How well do first-principles methods describe C10H7BF2N2O2 (P-1)?

### Volume
| source | value | notes |
|---|---|---|
| experiment | 10.22 Å³/atom | 123 K, diffraction |
| r2SCAN+rVV10 | 9.7 Å³/atom | calculated |